DFT results

HSE06 hybrid DFT gives SnGeSi₄ [P3m1] (remark: doubtful) a theoretical direct band gap of 0.482 eV. WC predicts that RbICl₂ [P6₃/mmc] has a theoretical direct band gap of 2.062 eV. evGW@r2SCAN gives PbCl₄ [C2/c] a theoretical direct band gap of 4.666 eV. sX-LDA predicts that Al₂ZrO₅ [Cmcm] (biaxially strained by +1% in the (001) plane, cell otherwise fixed) has a theoretical direct band gap of 6.422 eV. DD-RSH-CAM predicts that InAl3SbAs3 [P3m1] (+1.5% biaxial strain in the (10-10) plane) has a theoretical direct band gap of 1.046 eV. HSE06 hybrid DFT predicts that 2H-MoTe₂ ((0001) plane strained biaxially by +2%) has a theoretical direct band gap of 1.231 eV. Experimentally, unstrained MoTe2 (P63/mmc) has a smallest direct gap of 1.03 eV (room-temperature photoluminescence). GW (G0W0@PBEsol) gives CaN₂Cl₂ [C2/m] (biaxially strained by +2.4% in the (001) plane, cell otherwise fixed) a theoretical direct band gap of 9.405 eV. r2SCAN+D4 gives 6H-SiC ((101̄0) plane strained biaxially by -0.5%) a theoretical direct band gap of 3.537 eV. In the lab, unstrained SiC (3C, F-43m) shows a smallest direct gap of 6.0 eV (298 K). HSE06 hybrid DFT gives ilmenite-type SnTiO₃ (remark: doubtful: it relaxed to a cell whose proportions differ from the given one's by over 8%) a theoretical direct band gap of 3.055 eV. HSE06 hybrid DFT predicts that GaAl₂B₂N₅ [R3m] has a theoretical direct band gap of 4.976 eV. HSE06 hybrid DFT predicts that RbIn₂TlSe₄ [P6̄m2] ((101̄0) plane strained biaxially by -2%) has a theoretical direct band gap of 1.646 eV. DFT (PBEsol) predicts that RbI [P6₃/mmc] has a theoretical direct band gap of 3.713 eV. Experiment gives RbI (rocksalt, Fm-3m) a band gap of 6.1 eV. DD-RSH-CAM predicts that orthorhombic Bi₂SiO₅ [Cmc2₁] has a theoretical direct band gap of 4.876 eV. r2SCAN meta-GGA predicts that MgCdZn₂Se₂S₂ [C2] ((001) plane strained biaxially by -1.5%) has a theoretical direct band gap of 2.264 eV. HSE06 hybrid DFT gives InAl3Sb4 [P3m1] a theoretical direct band gap of 1.183 eV. HSE06 hybrid DFT predicts that CaO₂ [Pa3̄] has a theoretical direct band gap of 5.552 eV. DFT (PBEsol) predicts that Cd₆SeS₃Te₂ [C2] has a theoretical direct band gap of 0.474 eV. HSE06 hybrid DFT predicts that LuScV2O8 [I-4m2] has a theoretical direct band gap of 4.399 eV. B3LYP gives In₃AlPAs₃ [Pmm2] (pressurized to 4 GPa) a theoretical direct band gap of 1.347 eV. r2SCAN+D3(BJ) predicts that Mg₂Zn₃S₅ [R3m] has a theoretical direct band gap of 2.942 eV. GW (G0W0@r2SCAN) predicts that Cs₂KRbAu₂P₂ [Pm] (pressurized to 2 GPa) has a theoretical direct band gap of 1.641 eV. HSE06 hybrid DFT gives Mg₂ZrO₄ [C2/m] a theoretical direct band gap of 5.609 eV. HSE06 hybrid DFT predicts that InGa₃Al₂Sb₆ [Cm] has a theoretical direct band gap of 0.815 eV. B1WC gives RbYTe2 [R3m] (on the lattice of CsYTe2) a theoretical direct band gap of 2.624 eV. DFT (PBEsol) predicts that Li₃N [Pm3̄m] has a theoretical direct band gap of 1.674 eV. r2SCAN+rVV10 predicts that Mg₂PbSiPAs₃ [P1] has a theoretical direct band gap of 1.101 eV. HSE06 hybrid DFT gives RbMgTlF4 [I4mm] (+2.4% biaxial strain in the (001) plane, other dimensions held) a theoretical direct band gap of 5.537 eV. LMBJ gives Zn2STe [P3m1] (+3% uniaxial strain along [11-20]) a theoretical direct band gap of 1.644 eV. r2SCAN+rVV10 predicts that ScGaTe₃ [Cmc2₁] has a theoretical direct band gap of 0.509 eV. HSE06 hybrid DFT predicts that Ca3GeF2 [Cmcm] (on the lattice of Ca3SnF2) has a theoretical direct band gap of 1.089 eV. HSE06 hybrid DFT gives CaZn₂P₂ [P3̄m1] a theoretical direct band gap of 1.888 eV. DSH gives In₂Sb₂S₃Se₃ [R3m] ((0001) plane strained biaxially by +1%) a theoretical direct band gap of 1.451 eV.